Calculated properties

## monoclinic PtPdSi2 (platinum palladium silicide) in P21/m, under -3% of biaxial strain in the (010) plane (on the ordered crystal's own axes)
GGA-PBEsol results
lattice constant a: 5.376 Å
lattice constant b: 3.686 Å
lattice constant c: 5.799 Å

## monoclinic Sn3S4Se2 in Cm
PBE+D3(BJ) results
lattice constant a: 19.34 Å
lattice constant b: 3.727 Å
lattice constant c: 5.884 Å
density: 5.030 g/cm³
mean distance to the nearest neighbour: 2.614 Å
β of the conventional cell: 90.03 °

## hexagonal Ga2TeSe in P-6m2
PBE+D3(BJ) results
lattice constant a: 3.935 Å
lattice constant c: 16.28 Å

## SiGe in P3m1
GGA-PBEsol results
lattice constant a: 3.931 Å
lattice constant c: 19.23 Å

## monoclinic TaNb3S8 (tantalum niobium sulfide) in P2/m
PBE+D3(BJ) results
lattice constant a: 5.754 Å
lattice constant b: 3.325 Å
lattice constant c: 12.04 Å

## rhombohedral intermetallic AgAl in R-3m
GGA-PBEsol results
lattice constant a: 2.918 Å
lattice constant c: 13.17 Å
density: 6.913 g/cm³
mean distance to the nearest neighbour: 2.768 Å
shortest distance between two atoms: 2.768 Å

## tetragonal PbTiO3 in P4mm, Cl substitutional on O (Cl_O) (next to 1 Ti), 5.56% Cl
GGA-PBEsol results
lattice constant a: 3.872 Å
lattice constant c: 4.482 Å
mean distance from the doped site to its nearest neighbour: 2.399 Å
change in volume per atom: 6.763 %

## zinc-blende ZnSe in F-43m
GGA-PBEsol results
lattice constant a: 5.631 Å
density: 5.371 g/cm³
mean distance to the nearest neighbour: 2.438 Å
shortest distance between two atoms: 2.438 Å
experimental value: a = 5.67 Å (cubic), density 5.266 g/cm³ (cubic, 300 K)

## orthorhombic intermetallic W5Mo2 in Fmmm
r²SCAN results
lattice constant a: 3.161 Å
lattice constant b: 4.479 Å
lattice constant c: 31.32 Å
density: 16.65 g/cm³
mean distance to the nearest neighbour: 2.736 Å
shortest distance between two atoms: 2.730 Å

## trigonal ScAlN2 (scandium aluminum nitride) in P3m1
GGA-PBE results
lattice constant a: 3.331 Å
lattice constant c: 20.94 Å

## monoclinic Si2CO6 in C2, Sb substitutional on Si (Sb_Si), 25% Sb
GGA-PBEsol results
lattice constant a: 7.589 Å
lattice constant b: 5.000 Å
lattice constant c: 5.312 Å
mean distance from the doped site to its 4 nearest neighbours: 1.995 Å
change in volume per atom: 8.080 %

## monoclinic SiGe2N4 in P21/m
GGA-PBE results
lattice constant a: 7.938 Å
lattice constant b: 3.045 Å
lattice constant c: 7.970 Å

## rhombohedral intermetallic RuNi in R-3m, Al substitutional on Ni (Al_Ni), 1 in 16
GGA-PBE results
lattice constant a: 2.625 Å
lattice constant c: 12.65 Å
mean distance from the doped site to its 12 nearest neighbours: 2.640 Å
change in volume per atom: 0.670 %

## trigonal Ga3PAsSb in P3m1
GGA-PBEsol results
lattice constant a: 4.058 Å
lattice constant c: 9.965 Å

## cubic TiSiO4 in F-43m, F substitutional on O (F_O), 6.25% F
GGA-PBEsol results
lattice constant a: 7.956 Å
mean distance from the doped site to its 2 nearest neighbours: 1.851 Å
change in volume per atom: 1.833 %

## tetragonal intermetallic W3Mo2 in I4/mmm
GGA-PBEsol results
lattice constant a: 3.144 Å
lattice constant c: 15.72 Å

## rhombohedral CdZn3S3Se in R3m
GGA-PBEsol results
lattice constant a: 7.854 Å
lattice constant c: 9.574 Å

## monoclinic TiVSi4 (titanium vanadium silicide) in P2/c
GGA-PBE results
lattice constant a: 4.703 Å
lattice constant b: 8.465 Å
lattice constant c: 4.705 Å
density: 4.321 g/cm³
mean distance to the nearest neighbour: 2.493 Å
β of the conventional cell: 120.0 °

## GaAs (gallium arsenide)
GGA-PBE results
lattice constant a: 5.748 Å
density: 5.060 g/cm³
mean distance to the nearest neighbour: 2.489 Å
shortest distance between two atoms: 2.489 Å
experimental value: a = 5.653 Å (cubic zinc blende, XRD peak at bulk reference position), density 5.32 g/cm³ (zincblende, 300 K)

## orthorhombic CaBe2Ge2 (calcium beryllium germanide) in Cmme, Al substitutional on Be (Al_Be) (4-fold site), 1 in 12
GGA-PBE results
lattice constant a: 5.777 Å
lattice constant b: 5.751 Å
lattice constant c: 9.942 Å
mean distance from the doped site to its 4 nearest neighbours: 2.525 Å
change in volume per atom: 2.252 %

## rhombohedral Ge3Si5 in R3m
GGA-PBE results
lattice constant a: 3.947 Å
lattice constant c: 38.57 Å

## BiSbTe3, I substitutional on Te (I_Te) (next to 2 Bi and 1 Sb) in a sheet, 1 in 12
GGA-PBEsol results
lattice constant a: 4.397 Å
lattice constant b: 7.446 Å
height between the outermost atoms: 7.480 Å
mean distance from the doped site to its 3 nearest neighbours: 3.206 Å
change in area per atom: 2.717 %

## trigonal HfMoCN in P3m1, Sn substitutional on Mo (Sn_Mo), 25% Sn
LDA results
lattice constant a: 3.022 Å
lattice constant c: 5.684 Å
mean distance from the doped site to its 6 nearest neighbours: 2.333 Å
change in volume per atom: 4.439 %

## tetragonal YScInN3 (yttrium scandium indium nitride) in I4mm
GGA-PBEsol results
lattice constant a: 3.309 Å
lattice constant c: 14.01 Å